Simulation summary

At the PET-OMAD-S (machine-learned potential) level, rhombohedral Sb in R-3m (-1% biaxial strain in the (0001) plane) (remark: without LO-TO splitting) shows a highest optical phonon frequency at Γ of 137 cm-1. Experiment gives unstrained Sb (rhombohedral beta-phase (grey arsenic type), R-3m) a highest zone-centre phonon of 149.2 cm⁻¹ (Raman spectroscopy).

According to WC, Al3Ag2Co in P3m1, no. 156 (FM state) has a net spin moment of 0.16 μB per atom.

According to PBEsol, KScPb2O6 in Amm2 has an average volume per atom of 15.3 A^3/atom.

At the PBE+D3(BJ) level, W2NbTaS4Se4 in P-6m2, no. 187 shows a formation energy of -0.87 eV per atom.

According to PET-OMat-S (machine-learned potential), Al2W3Zr3C4 in P3m1, no. 156 has a frequency of the lowest Γ-point optical mode (negative values denote imaginary frequencies) of 52.59 cm-1.

At the PBEsol level, hcp Fe shows an average volume per atom of 9.8 A^3/atom. In the lab, Fe (Im-3m) shows a volume of 11.77 Å³/atom (300 K, diffraction).

According to GFN1-xTB (tight binding), ordered MoSe0.25S1.75 in Cm, no. 8 (biaxial ε∥ = +1.5%, (001) plane) (remark: doubtful: it relaxed to a cell whose proportions differ from the given one's by over 8%) has an average volume per atom of 18.5 A^3/atom.

At the r2SCAN+D3(BJ)-ATM level, TlGaSSe in P3m1 shows a calculated lowest direct bandgap of 0.236 eV.

At the PBEsol level, Zn2Ca3SrP4 in Amm2, no. 38 (remark: doubtful: the gap is so narrow that the bands may be inverted) shows an effective mass of electrons of 0.52 m₀.

At the rigid-ion Morse (force field) level, ordered Ge0.5Si0.5O2 in Pmmm, no. 47 shows an average volume per atom of 8.9 A^3/atom.

At the PET-MAD-S 1.6 (machine-learned potential) level, ordered Ga0.5Al0.5Sb in R3m, no. 160 shows an average volume per atom of 29.2 A^3/atom.

At the PBE+U level, AgFe4Mn3O12 in C2/m, no. 12 shows a lattice parameter a of 10.63 Å, a cell parameter along the b axis of 7.505 Å, a c lattice constant of 7.491 Å and a lattice angle β of the conventional cell of 134.6 deg.

According to HSE06, TeMoO6 in I4/m, no. 87 has a calculated VBM–CBM gap of 1.94 eV.

According to PBEsol, rocksalt NbC in Fm-3m, no. 225 has an average volume per atom of 11.0 A^3/atom. In the lab, it shows a volume of 11.16 Å³/atom (diffraction).

At the SCAN level, Ga3Sc3YN7 in R3m, no. 160 (fixed YSc3In3N7 cell) shows an effective mass of electrons of 0.42 m₀.

At the r2SCAN level, Ti2ZrHfO8 in Cm, no. 8 shows an average volume per atom of 13.3 A^3/atom.

At the PBEsol level, Li2Na2SSe in R3m, no. 160 (remark: doubtful) shows a hole eff. mass (directional harmonic avg.) of 0.771 m₀.

According to PBEsol, YVCu2Si4 in P4mm has a mass per unit volume of 5.327 g/cm3, a mean nearest-neighbor separation of 2.492 Å, a lattice parameter a of 3.588 Å, a c lattice constant of 9.185 Å and an average nearest-neighbor distance at the 12-coordinate V site of 2.657 Å.

According to HSE06, TiZrPb2O6 in P4/mmm, no. 123 (at 2.5 GPa) has a calculated VBM–CBM gap of 2.88 eV.

According to PBE+U, VCoLa2O6 in P21/c, no. 14 has a net spin moment of 0.40 μB per atom.

At the vdW-DF-cx level, a sheet of ordered GaTe0.5Se0.5 (remark: without LO-TO splitting) shows a highest optical phonon frequency at Γ of 293 cm-1.

At the LDA level, Li2PdH4 in I4/mmm shows a frequency of the lowest Γ-point optical mode (negative values denote imaginary frequencies) of 246.7 cm-1.

According to LDA, Al2NP in P3m1, no. 156 has a formation energy of -0.86 eV per atom.

At the PBE+D3(BJ) level, alpha-GaN shows an average volume per atom of 11.9 A^3/atom. When GaN (P63mc) is measured, the volume is 11.52 Å³/atom (diffraction).